DFT (LDA) gives Ta5Fe (No. 123) an average DOS within approximately ±0.2 eV of the Fermi level of 0.827 states/eV per atom, a spin polarization ratio near the Fermi energy of 2.15 % and a highest spin magnetic moment among all atomic sites of 0.419 μ_B.
DFT-r2SCAN predicts that AgAlTe2 (No. 122) (ε_[110] = -0.8%, uniaxial) has a lowest zone-centre optic mode frequency (negative when imaginary) of 31.71 cm-1, a mean clamped-ion dielectric constant of 7.595 and a long-wavelength index of refraction (isotropic average) of 2.756.
PBE0-1/3 gives CdZnSn2As4 (No. 82) a volume per atom of 26.6 Å³/atom.
DFT-PBEsol predicts that MoPt2-type VPt2 has a volume per atom of 14.2 Å³/atom. In the lab, it shows a volume of 14.39 Å³/atom (diffraction).
DFT (LDA) gives Al3PAs2 (No. 186) (ε_[1-100] = -3%, uniaxial) a calculated VBM–CBM gap of 1.13 eV.
DFT-PBEsol gives BaSrTe2 (R3m) an effective mass of electrons of 0.46 mₑ.
DFT-r2SCAN predicts that ordered Mg0.25Cd0.75S (No. 156) (uniaxial ε_[0001] = +3%, ε_⊥ = 0) has a lowest zone-centre optic mode frequency (negative when imaginary) of 37.13 cm-1, a mean clamped-ion dielectric constant of 4.948 and a long-wavelength index of refraction (isotropic average) of 2.224.
PET-OMat-S (machine-learned potential) gives LaFe2SbAs (No. 63) a bulk modulus of 95 GPa.
DFT-HSE06 predicts that Ba2CuSe3 (No. 71) has a calculated VBM–CBM gap of 0.00 eV.
MACE-MPA-0+D3(BJ) (machine-learned potential) predicts that double perovskite Ba2MgTeO6 has a lowest zone-centre optic mode frequency (negative when imaginary) of 119.8 cm-1.
DFT-r2SCAN gives Mg3AgCu2 (No. 164) a theoretical density of 5.270 g/cc, a mean NN distance of 2.728 Å, a lattice parameter along the a axis of 4.501 Å, a c-axis lattice parameter of 5.530 Å and a mean distance d_avg of the 8 nearest atoms from the Ag site of 2.776 Å.
SG4 gives ordered Ti0.5Zr0.5 (No. 139) a volume per atom of 19.4 Å³/atom.
MS2 predicts that Sr2RhAg (P4/mmm) has a ⟨v_F⟩ of 4.999 10⁵ m/s.
DFT-PBEsol gives La2ScGa2 (No. 71) a lowest zone-centre optic mode frequency (negative when imaginary) of 51.95 cm-1, an electron-phonon coupling parameter of 0.703 and an electronic mean free path ℓ at room temperature of 2.557 nm.
MACE-MPA-0 (machine-learned potential) gives Sn4MgS5 (R-3m) a bulk modulus of 59 GPa.
rVV10 gives 4Hb-TaS2 (-2.25% equibiaxial strain in (11-20), other strain components zero) an average DOS within approximately ±0.4 eV of the Fermi level of 0.526 states/eV per atom, an E_strained − E_unstrained of 8.791 meV atom⁻¹ and an average of the two in-plane principal stresses (tension taken as positive) of -3.368 GPa.
DFT-PBEsol predicts that In2Ga2AlAs5 (No. 119) (+0.8% biaxial strain parallel to (001)) (remark: without LO-TO splitting) has a highest-frequency Γ mode without LO–TO splitting of 353 cm-1.
WC predicts that CuHg2InS4 (Cm) (remark: doubtful: it includes the strain energy of another functional's geometry) has a ΔE_f of -0.34 eV per atom.
AM05 predicts that W3Zn2CdIn6 (No. 69) (remark: doubtful: it includes the strain energy of another functional's geometry) has a ΔE_f of 0.44 eV per atom.
DFT-r2SCAN gives CsRbLi2I4 (No. 44) (+2% biaxial strain parallel to (100)) a calculated VBM–CBM gap of 4.35 eV.
DFT-PBEsol predicts that RbKPtC2 (No. 156) (remark: doubtful) has a mean clamped-ion dielectric constant of 7.699 and a long-wavelength index of refraction (isotropic average) of 2.775.
DFT-r2SCAN gives chalcopyrite ZnGeP2 (I-42d) a volume per atom of 19.9 Å³/atom. In the lab, ZnGeP2 (I-42d) shows a volume of 20.05 Å³/atom (diffraction).
r2SCAN0 gives BiSeO (No. 139) (ε_[001] = +1%, uniaxial) a calculated VBM–CBM gap of 2.00 eV.
DFT-r2SCAN predicts that YCuPdIn (No. 216) has a theoretical density of 8.277 g/cc, a mean NN distance of 2.898 Å, a lattice parameter along the a axis of 6.693 Å and a mean distance d_avg of the 8 nearest atoms from the Cu site of 2.898 Å.